Simulation summary

According to r2SCAN, Al4PAs2Sb in R3m has an E_form of -0.52 eV atom⁻¹.
At the r2SCAN level, C40 MoSi2 (-2.4% biaxial strain in the (10-10) plane) shows a frequency of the lowest Γ-point optical mode (negative values denote imaginary frequencies) of 201.0 cm⁻¹.
According to MACE-MPA-0 (machine-learned potential), VRuIr6 in P4/mmm, no. 123 (remark: without LO-TO splitting) has an ω_max(Γ) of 197 cm⁻¹.
At the r2SCAN+rVV10 level, YBi3O4Se2 in Amm2, no. 38 (+1% biaxial strain in the (001) plane) shows a volume of 18.3 Å3/atom.
According to vdW-DF-cx, PdPt7In4 in P-1, no. 2 has a mean density of states in a window of roughly ±0.4 eV centred on EF of 0.374 states/eV per atom.
According to r2SCAN+D3(BJ), Mo2SeTe3 in Pm, no. 6 (-1.5% uniaxial strain along [100]) has a mean density of states in a window of roughly ±0.2 eV centred on EF of 0.202 states/eV per atom, an E(ε) − E(0) of 2.222 meV atom⁻¹ and a uniaxial stress (tension positive) of -1.995 GPa.
At the HLE17 level, ZnSnN2 in I-42d, no. 122 (on the lattice of ZnTiN2) shows a calculated band gap Eg of 1.02 eV.
At the HSE06 level, MnP-type NiSi in Pnma (-1% biaxial strain in the (100) plane) shows a frequency of the lowest Γ-point optical mode (negative values denote imaginary frequencies) of 163.2 cm⁻¹.
According to rev-vdW-DF2, HfNbSn2S4Se4 in P-1, no. 2 (remark: doubtful: it includes the strain energy of another functional's geometry) has an E_form of -0.75 eV atom⁻¹.
At the rigid-ion Morse (force field) level, Sn3GeO8 in Cmmm shows a volume of 11.3 Å3/atom.
At the HSE06 level, Li2MgBrCl3 in Amm2, no. 38 (remark: doubtful) shows a harmonic mean of the directional hole effective masses of 0.915 m0.
At the HSE12s level, ErOF in P4/nmm, no. 129 shows a largest atomic spin magnetic moment of 2.983 Bohr magnetons.
According to GW (G0W0@r2SCAN), Li2SrTe2 in P-3m1, no. 164 has a calculated minimum vertical band gap of 4.516 eV.
At the r2SCAN level, YPtAuAg in I-4m2 (+1% uniaxial strain along [001], other dimensions held) shows a frequency of the lowest Γ-point optical mode (negative values denote imaginary frequencies) of 84.44 cm⁻¹.
At the r2SCAN+rVV10 level, α-KrF2 in I4/mmm, no. 139 (at 4 GPa) shows a calculated minimum vertical band gap of 3.359 eV.
At the PBEsol level, CuCoP in F-43m, no. 216 (remark: without LO-TO splitting) shows an ω_max(Γ) of 364 cm⁻¹.
At the HISS level, Nb2MoPd in P4/mmm, no. 123 shows a frequency of the lowest Γ-point optical mode (negative values denote imaginary frequencies) of 133.9 cm⁻¹.
At the rVV10 level, Hf2ZrTiSe8 in P3m1, no. 156 shows a volume of 25.0 Å3/atom.
According to HSE06, NbPd2 in Immm, no. 71 (-2% biaxial strain in the (100) plane) has a calculated band gap Eg of 0.00 eV.
At the HSE06 level, Rh2O3(II)-type In2O3 (+3% biaxial strain in the (010) plane) (remark: without LO-TO splitting) shows an ω_max(Γ) of 589 cm⁻¹. Measurements on In2O3 (Ia-3) find a highest zone-centre phonon of 636 cm⁻¹ (at 10 K, by Raman spectroscopy, on a single crystal).
At the PBEsol level, ZrS2 in C2/m, no. 12 shows a polycrystalline shear modulus in the Voigt-Reuss-Hill approximation of 30.98 GPa, a polycrystalline Young's modulus (Hill) of 76.52 GPa, a Poisson's ratio (Voigt–Reuss–Hill average) of 0.235, a vL (polycrystal) of 4.798 km s⁻¹ and a S-wave velocity of the polycrystalline material of 2.824 km s⁻¹.
At the MACE-MPA-0 (machine-learned potential) level, elpasolite Cs2AgBiBr6 (at 2 GPa) shows a volume of 35.3 Å3/atom.
According to EAM (force field), Cu2Al3 in P-3m1, no. 164 has a volume of 16.0 Å3/atom.
At the DD-r2SCANH level, SrHfAs2O8 in P-3m1, no. 164 shows a calculated band gap Eg of 7.59 eV.
At the PBEsol level, CdLa3Y2 in P4/mmm, no. 123 shows a density ρ of 6.174 g cm⁻³, a mean nearest-neighbour (NN) spacing of 3.439 Å, a unit-cell edge length a of 3.675 Å, a unit-cell edge length c of 14.07 Å and a Cd-site bond length averaged over the 12 nearest neighbours of 3.444 Å.
According to rVV10, Pt3SeS3Te2 in P3m1 (+2.4% biaxial strain in the (0001) plane, other dimensions held) has a frequency of the lowest Γ-point optical mode (negative values denote imaginary frequencies) of 25.96 cm⁻¹.
According to BEEF-vdW, LiTiPdIn in F-43m (remark: without LO-TO splitting) has an ω_max(Γ) of 434 cm⁻¹.
At the PBEsol level, ScTi4Cu in P4/mmm, no. 123 shows a C33 of 138.1 GPa, a C44 of 57.52 GPa, an unscreened plasma energy averaged over polarisation directions of 3.030 eV, an ωp (basal plane) of 3.232 eV, a c-axis unscreened plasma energy of 2.582 eV and an orientation-averaged ρλ product of 14.19 10⁻¹⁶ Ω m².
At the r2SCAN+D3(BJ)-ATM level, PdCuAl2 in P4/mmm, no. 123 shows a mean density of states in a window of roughly ±0.2 eV centred on EF of 0.188 states/eV per atom and an average band velocity magnitude at EF of 11.96 10⁵ m/s.
According to LDA, Ti6Nb4CoPd in I4/mmm, no. 139 (+1.5% biaxial strain in the (110) plane) (remark: doubtful) has an E(ε) − E(0) of 2.850 meV atom⁻¹.
At the DSH level, MgZnS2 in P-4m2 shows a calculated minimum vertical band gap of 4.511 eV.
At the GFN1-xTB (tight binding) level, B7N4P3 in I-4m2, no. 119 (remark: doubtful) shows a conduction-band effective mass of 2.03 m0.